Calculated properties

With HSE06, we obtain for Ta2Ca4O9 (P-3c1, no. 165) a theoretical band gap of 6.31 eV.
Calculations on ordered Ta0.25Nb0.75VO5 (Pm, no. 6) with DD-RSH-CAM with spin-orbit coupling yield a theoretical band gap of 4.69 eV.
Calculations on TaGaSr2O6 (I4/m, no. 87) with HSE06 yield a theoretical band gap of 5.74 eV.
Calculations on GaHg2CuS4 (I-4, no. 82) with HSE06 yield a theoretical band gap of 1.02 eV.
With r2SCAN, we obtain for olivine Fe2SiS4 a theoretical band gap of 0.44 eV. In experiments on it, the band gap is 1.54 eV (direct).
Calculations on defect chalcopyrite Ga2ZnS4 (I-4, no. 82) with G0W0 with spin-orbit coupling yield a theoretical band gap of 3.90 eV.
With HSE06, we obtain for Cu2GeTe2Se (Cmc21, no. 36) a theoretical band gap of 0.42 eV.
Calculations on ordered In0.75Al0.25Sb (I-42m, no. 121) with HSE06 yield a theoretical band gap of 0.84 eV.
With G0W0 with spin-orbit coupling, we obtain for InBiTe (Pbam, no. 55) a theoretical band gap of 0.35 eV.
Calculations on Ba3CdNb2O9 (P-3m1) with HSE06 yield a theoretical band gap of 4.49 eV.
Calculations on ordered CdSe0.8S0.2 (P3m1, no. 156) with HSE06 yield a theoretical band gap of 1.54 eV.
With r2SCANh, we obtain for Ti3Pb2O8 (C2/m, no. 12) a theoretical band gap of 2.82 eV.
Calculations on Mg6SeS5 (C2/m, no. 12) with DD-r2SCANH with spin-orbit coupling yield a theoretical band gap of 4.31 eV.
With HSE06, we obtain for ordered Mg0.2Hg0.8Te (I-4m2, no. 119) a theoretical band gap of 0.43 eV.
With DD-r2SCANH with spin-orbit coupling, we obtain for ordered AgCd0.5Zn1.5GaS4 (P1, no. 1) a theoretical band gap of 3.18 eV.
Calculations on Sr2CuGaO3S (P4/nmm) with HSE06 yield a theoretical band gap of 2.18 eV. When it is measured, the band gap is 2.43 eV (powder, diffuse reflectance).
With HSE06, we obtain for Zr2La2O7 (Fd-3m, no. 227) a theoretical band gap of 5.60 eV.
With HSE06, we obtain for Zr2P2O12Se (Pc, no. 7) a theoretical band gap of 5.49 eV.
With DD-r2SCANH with spin-orbit coupling, we obtain for CuIn2AsS2 (Cm) a theoretical band gap of 0.77 eV.
Calculations on ordered MgGe0.5Si0.5N2 (Pmn21, no. 31) with an optimally tuned hybrid with spin-orbit coupling yield a theoretical band gap of 4.68 eV.
With HSE06, we obtain for ordered Zr0.75Ti0.25SnO3 (Pm, no. 6) a theoretical band gap of 3.48 eV.
With HSE06, we obtain for wurtzite-stannite MgCu2SiS4 a theoretical band gap of 3.11 eV. When MgCu2SiS4 (Pmn21) is measured, the band gap is 3.2 eV (powder, UV/Vis/NIR diffuse reflectance).
Calculations on Ti2N (P4/nmm, no. 129) with r2SCAN yield a theoretical band gap of 0.00 eV.
With DD-r2SCANH with spin-orbit coupling, we obtain for SrBi2Ta2O9 (I4/mmm) a theoretical band gap of 3.67 eV. In the lab, SrBi2Ta2O9 (Cmc21) shows a band gap of 3.94 eV (photoconductivity).
With HSE06, we obtain for BeLi2I4 (I-42m, no. 121) a theoretical band gap of 5.31 eV.
With HSE06, we obtain for Ag3PrSe3 (P-31m, no. 162) (remark: 4f levels left out) a theoretical band gap of 1.60 eV.
Calculations on ZrBa4O6 (R-3c, no. 167) with an optimally tuned hybrid with spin-orbit coupling yield a theoretical band gap of 5.24 eV.
With r2SCAN, we obtain for Ag2SrSiTe4 (I222, no. 23) a theoretical band gap of 0.00 eV.
With r2SCAN, we obtain for TaTi2C3 (P-3m1, no. 164) a theoretical band gap of 0.00 eV.
With DD-RSH-CAM with spin-orbit coupling, we obtain for BaSe3 (P-421m, no. 113) a theoretical band gap of 2.12 eV. Experiment gives it a band gap of 1.6 eV (powder, optical absorption edge).
With r2SCAN+rVV10, we obtain for ordered CaSnAs0.5P1.5 (C2, no. 5) a theoretical band gap of 1.42 eV.
Calculations on LaCO (C2/m) with HSE06 yield a theoretical band gap of 4.33 eV.